DFT results

Within r2SCAN, ZrTaMoSi6 (P2) is found to have a formation energy per atom of -0.4 eV atom⁻¹.
Within HSE06, TiPdNiSn (F-43m) is found to have an elastic stiffness coefficient c44 of 73.25 GPa and a ν_VRH of 0.413.
Within rev-vdW-DF2, V4Mo (R-3m) (at 12 GPa) is found to have a density of electronic states g(E) within roughly 0.2 eV on either side of the Fermi level of 1.284 states/eV per atom.
Within r2SCAN, delta1-MoN (shear strain of +1.5% between the [1-100] and [11-20] directions) is found to have a mean distance to the closest neighbouring atom of 2.172 Å, a shortest bond length from N to its first coordination sphere of 2.172 Å and a largest N–ligand distance in the first coordination shell of 2.186 Å.
Ca2CdNSb (P4/mmm) was studied in HSE06, where its lowest Γ-point phonon frequency excluding acoustic modes (imaginary reported as negative) equals 36.47 1/cm.
GeSi5C6 (Pmm2) was studied in DD-PBE0, where its computed Eg (direct) equals 2.236 eV.
SrPt3P (I4mm) was studied in r2SCAN+SOC, where its computed band gap Eg equals 0.0 eV. In experiments on SrPt3P (P4/nmm), the band gap is 0 eV (a metal, no gap).
MoNb2AlC2 (P3m1) was studied in PBEsol, where its lowest Γ-point phonon frequency excluding acoustic modes (imaginary reported as negative) equals 62.04 1/cm.
ordered Ga0.5Al0.5BN2 (Pm) was studied in PBEsol (remark: without LO-TO splitting), where its highest optical phonon frequency at Γ equals 1010 1/cm.
Within r2SCAN+rVV10, Pt3SSe2Te3 (P3m1) (uniaxial strain ε = +2% along [1-100]) (remark: doubtful) is found to have a density of electronic states g(E) within roughly 0.2 eV on either side of the Fermi level of 0.297 states/eV per atom.
Within optB88-vdW, Ni2CuIn3 (Cmmm) is found to have a V/N of 18 Å³ per atom.
Ir6SiGe (I-42m) was studied in PET-MAD-S 1.6 (machine-learned potential), where its V/N equals 14 Å³ per atom.
Within r2SCAN, BaGa2B2O7 (R32) (in the SrGa2B2O7 lattice) is found to have a computed Eg (direct) of 4.846 eV.
InGa2Al3Sb6 (P3m1) (at 2 GPa) was studied in r2SCAN, where its lowest Γ-point phonon frequency excluding acoustic modes (imaginary reported as negative) equals 28.60 1/cm.
ordered Cd0.2Hg0.6Zn0.2Te (R3m) was studied in optB88-vdW, where its V/N equals 35 Å³ per atom.
Within HSE06, Sc5Nb2O12 (C2/m) is found to have a density of electronic states g(E) within roughly 0.4 eV on either side of the Fermi level of 0.049 states/eV per atom.
MoAl2 (Cmmm) was studied in PBEsol, where its computed band gap Eg equals 0.0 eV. As measured, MoAl2 (phase not stated) has a band gap of 0 eV (metallic, no gap).
Within PBEsol, ordered Mg0.5Cd0.5GeP2 (I-4) is found to have a low-frequency dielectric constant of 13.
Within r2SCAN, Ba2Cu3 (R-3m) is found to have a formation energy per atom of 0.1 eV atom⁻¹.
CuTaN2 (P4/mmm) was studied in rMS-RPBEl, where its density of electronic states g(E) within roughly 0.2 eV on either side of the Fermi level equals 0.404 states/eV per atom and its average Fermi velocity equals 5.842 10⁵ m/s.
Within PBEsol, YZrCd2 (P4/mmm) is found to have a density of electronic states g(E) within roughly 0.4 eV on either side of the Fermi level of 0.933 states/eV per atom and a highest zone-center phonon frequency of the computed cell of 179.2 1/cm.
Rh2Au3 (I4/mmm) was studied in PBEsol, where its polycrystalline transverse sound velocity equals 1.769 km s⁻¹ and its Debye characteristic temperature from elastic data equals 238.0 K.
Within Stillinger-Weber (force field), ZnS (P63mc) (+1% (0001) biaxial strain) is found to have a V/N of 20 Å³ per atom. Experiment gives unstrained ZnS (16-layer polytype, P63mc) a volume of 19.78 Å³/atom (diffraction).
NiFe2ZnN (P4/mmm) was studied in HSE06, where its density of electronic states g(E) within roughly 0.2 eV on either side of the Fermi level equals 0.260 states/eV per atom, its spin polarization near the Fermi level equals -64.97 % and its maximum local spin moment equals 2.875 μB.
HgGa4Sb4Te (R3m) (+2% uniaxial strain along [11-20], other dimensions held) was studied in PET-OMat-S (machine-learned potential), where its E(ε) − E(0) equals 2.676 meV per atom and its uniaxial stress (tension positive) equals 1.366 GPa.
BaInGa2Ge (Imm2) was studied in AM05, where its formation energy per atom equals -0.4 eV atom⁻¹.
Ga3AlAs2N2 (Cmm2) was studied in PBEsol, where its density of electronic states g(E) within roughly 0.2 eV on either side of the Fermi level equals 0.164 states/eV per atom.
Within HSE06, AgCuZnGeTe4 (I-4) (-0.75% (001) biaxial strain) is found to have a V/N of 29 Å³ per atom.
Within AM05, TiPtCuAl (F-43m) is found to have a formation energy per atom of -0.7 eV atom⁻¹.
CsCl-type RhMg was studied in SCAN, where its V/N equals 15 Å³ per atom. In experiments on it, the volume is 14.88 Å³/atom (diffraction).
AgCuGa (P-6m2) was studied in PBEsol, where its lowest Γ-point phonon frequency excluding acoustic modes (imaginary reported as negative) equals 37.09 1/cm.
GeSSe (P3m1) was studied in LDA (remark: doubtful: it includes the strain energy of another functional's geometry), where its formation energy per atom equals -0.2 eV atom⁻¹.